| Compound | Space group | System | Functional | Remark | Result | measured |
|---|---|---|---|---|---|---|
| ThCr2Si2-type LaCo2P2 | - | pressurized to 6 GPa | DFT-PBEsol | without LO-TO splitting | top zone-centre optical mode 402 cm⁻¹ | LaCo2P2 (I4/mmm) at ambient pressure: highest zone-centre phonon = 347.6 cm⁻¹ (single crystal, Raman) |
| PdAuIn4 | P4/mmm, No. 123 | - | DFT-r2SCAN | - | ρ_calc 9.314 g/cm³; average nearest-neighbor distance ⟨dNN⟩ 2.785 angstrom; unit-cell edge length a 4.573 angstrom; c-axis lattice parameter 6.501 angstrom; average of the 8 shortest interatomic distances from the Pd site 2.775 angstrom | - |
| Cu2HgGeS3Te | Cm, No. 8 | - | rVV10 | doubtful: the gap is so narrow that the bands may be crossed or inverted | calculated band-gap energy 0.0 eV | - |
| Na2MgHgF6 | R3, No. 146 | +1% strain along the [1-100] axis, no transverse cell relaxation | DFT-PBEsol | - | εs 7 | - |
| Na2CuAg3Cl6 | C2, No. 5 | (100)-plane biaxial strain: -3.6% | DFT-PBEsol | without LO-TO splitting | top zone-centre optical mode 246 cm⁻¹ | - |
| NaGaAs | C2/m, No. 12 | pressurized to 1.5 GPa | DFT-PBEsol | without LO-TO splitting | top zone-centre optical mode 266 cm⁻¹ | - |
| NaGaSe2 | I-42d, No. 122 | - | DFT (LDA) | - | formation energy -0.9 eV/atom | - |
| CdPbN2 | I-42d, No. 122 | - | WC | - | lowest ω_opt(Γ) (< 0 if imaginary) 82.21 cm⁻¹ | - |
| PtAl4Sn | P4/mmm, No. 123 | - | DFT-r2SCAN | - | V/N 20 A^3/atom | - |
| TiZnNi6 | Cmmm, No. 65 | in the ZrTiNi6 lattice | SOGGA | - | calculated band-gap energy 0.0 eV | - |
| BaCaAg2As2 | P-3m1, No. 164 | (11-20)-plane biaxial strain: -1% | DFT-PBEsol | without LO-TO splitting | top zone-centre optical mode 202 cm⁻¹ | - |
| TiNi5Al4 | P4/mmm, No. 123 | - | MACE-MPA-0 (machine-learned potential) | - | formation energy -0.6 eV/atom | - |
| BaAl2Te2Se2 | Pnc2, No. 30 | - | MACE-MPA-0+D3(BJ) (machine-learned potential) | - | formation energy -1.1 eV/atom | - |
| HfV3N4 | Pmm2 | - | MS0 | - | electronic density of states near the Fermi level (within about 0.2 eV) 0.473 states/eV per atom | - |
| CaZnP | C2/m, No. 12 | under uniaxial strain of +3% in the [010] direction | DFT-PBEsol | - | calculated band-gap energy 0.6 eV | - |
| Au2TiAl | Fm-3m, No. 225 | - | PBEsol+SOC | - | electronic density of states near the Fermi level (within about 0.2 eV) 0.575 states/eV per atom | - |
| Hf5Cd | P4/mmm | +1% uniaxial strain along [100] | DFT-r2SCAN | - | electronic density of states near the Fermi level (within about 0.2 eV) 1.092 states/eV per atom; strain energy per atom 0.798 meV atom⁻¹; axial stress under uniaxial loading (tensile positive) 1.072 GPa | - |
| Zn3In2Te2 | R-3m, No. 166 | - | DFT-PBEsol | - | electronic density of states near the Fermi level (within about 0.2 eV) 0.466 states/eV per atom; elastic stiffness coefficient c11 67.77 GPa; elastic stiffness coefficient c12 74.98 GPa; elastic stiffness coefficient c13 38.44 GPa; elastic stiffness coefficient c33 73.21 GPa; elastic stiffness coefficient c44 18.66 GPa | - |
| NbW3 | P4/mmm | - | DFT-r2SCAN | - | lowest ω_opt(Γ) (< 0 if imaginary) 150.4 cm⁻¹ | - |
| SnSi9 | I-4 | on the lattice of GeSi9 | PET-OMAD-S (machine-learned potential) | - | lowest ω_opt(Γ) (< 0 if imaginary) 108.5 cm⁻¹ | - |
| ZnIn2SnP4 | I-42m, No. 121 | - | DFT-r2SCAN | - | V/N 24 A^3/atom | - |
| Au2LiZn4 | R-3m, No. 166 | - | PET-MAD-S 1.6 (machine-learned potential) | - | modulus of rigidity (Hill average) 11.89 GPa; VRH Young's modulus 33.60 GPa; elastic stiffness coefficient c11 136.9 GPa; elastic stiffness coefficient c12 88.46 GPa; elastic stiffness coefficient c13 40.69 GPa; elastic stiffness coefficient c33 56.34 GPa | - |
| ordered Ta0.25Nb0.75Mo | Pmmm, No. 47 | under uniaxial strain of +1.6% in the [010] direction | DFT-r2SCAN | - | electronic density of states near the Fermi level (within about 0.2 eV) 0.603 states/eV per atom; strain energy per atom 2.532 meV atom⁻¹; axial stress under uniaxial loading (tensile positive) 2.828 GPa | - |
| Cd2MgSeTe2 | P3m1, No. 156 | - | PET-OMAD-S (machine-learned potential) | - | elastic stiffness coefficient c44 10.93 GPa; VRH Poisson's ratio 0.359; longitudinal wave velocity of the polycrystalline aggregate 3.390 km s⁻¹; polycrystalline transverse sound velocity 1.589 km s⁻¹; θD^el 168.3 K | - |